Computed values

CuPt-type InAlP₂, +1% uniaxial strain parallel to [0001] by PBEsol0 => calculated band gap 2.60 eV [measured: In0.5Al0.5P (zincblende random alloy, F-43m): smallest direct gap 2.6 eV (film, low-temperature optical absorption)]
LaAuGa6 (P4/mmm), at 15 GPa by DFT-r2SCAN => volume 17.3 Å³ per atom
chalcopyrite CdSnAs₂ by HSEsol => calculated smallest direct gap 0.180 eV [measured: band gap 0.26 eV (chalcopyrite, 0 K)]
post-perovskite CaRuO₃ by DFT-PBEsol (remark: without LO-TO splitting) => top optical phonon 660 cm⁻¹
Ag-Ga-Sn compound AgGaSn (Fmmm, orthorhombic) by DFT (LDA) (remark: doubtful: it includes the strain energy of another functional's geometry) => energy of formation 0.05 eV per atom
Mo-Cu-Al compound MoCuAl (P4/nmm, tetragonal) by DFT-r2SCAN => resistivity from phonons at 300 K (in the basal plane) 16.89 μΩ cm, resistivity from phonons at 300 K (along c) 68.11 μΩ cm, electron-phonon coupling constant λ 0.325, electrons' mean free path at 300 K 8.624 nm
CrGeF₆ (R3̄, rhombohedral) by DFT-PBEsol => density 3.671 g/cm³, mean distance to the nearest neighbour 1.869 Å, lattice constant a 5.282 Å, lattice constant c 13.40 Å, mean distance from the Cr site to its 4 nearest neighbours 2.021 Å
Sn₃S₄Se₂ (C2/m, monoclinic), -4.5% uniaxial strain parallel to [010] by PET-MAD-S 1.6+D3(BJ) (machine-learned potential) => energy relative to the unstrained cell 17.47 meV/atom, uniaxial stress, positive in tension -5.415 GPa
Pb₃S₂Se (C2/c, monoclinic), (001) biaxial strain, ε = -1.6% by DFT-PBEsol (remark: without LO-TO splitting) => top optical phonon 213 cm⁻¹
Hf₂TiS₃Se₃ (R3, rhombohedral) by DFT (LDA) => volume 20.9 Å³ per atom
Li₂TeSeO₆F₂ (Cm, monoclinic) by r2SCAN+D4 => volume 14.0 Å³ per atom
Si₂S₃O (C2, monoclinic) by HSE12s => lowest optical phonon at the zone centre (negative if imaginary) 103.7 cm⁻¹
hafnium tungsten vanadium carbide (HfW₂VC₄) (P4/mmm, tetragonal) by DFT-HSE06 => density of states within about 0.2 eV of the Fermi level 0.337 states/eV per atom
BaSrCa2Pt (P4/mmm) by PET-OMat-S (machine-learned potential) => energy of formation -0.43 eV per atom
InAl₃PAs₃ (Pmm2, orthorhombic), P = 8 GPa by PET-OMat-S (machine-learned potential) => volume 21.9 Å³ per atom
pyrochlore Y2Hf2O7 (Fd-3m) by DFT-PBEsol => static permittivity 39.1
Mg₄SeTe₃ (I4̄2m, tetragonal), (001) biaxial strain, ε = +1.6% by G0W0+BSE => refractive index at 589 nm with excitons 2.481
barium magnesium copper arsenide (Ba₃Mg₂Cu₂As₄) (P3̄m1, trigonal) by GW (G₀W₀@r2SCAN) => calculated band gap 0.53 eV
Ba₂TiS₂Se₂ (I4/mmm, tetragonal) by DFT-PBEsol => bulk modulus 58 GPa
Ti-Pt-Ni compound TiPt₂Ni (I4/mmm, tetragonal) by TPSS => energy of formation -0.76 eV per atom
calcium cadmium zinc telluride (Ca₂CdZn₃Te₆) (P3m1, trigonal) by DFT-PBEsol => mean electron mass 0.12 electron masses
CaMgZn2Bi2N6 (P1) by DFT-r2SCAN => volume 14.9 Å³ per atom
Ag3Au3H4F2 (Cm) by DFT-r2SCAN => mean electron mass 0.27 electron masses
Ge₂As₂S₅ (P3̄m1, trigonal) by r2SCAN+rVV10 => calculated smallest direct gap 0.667 eV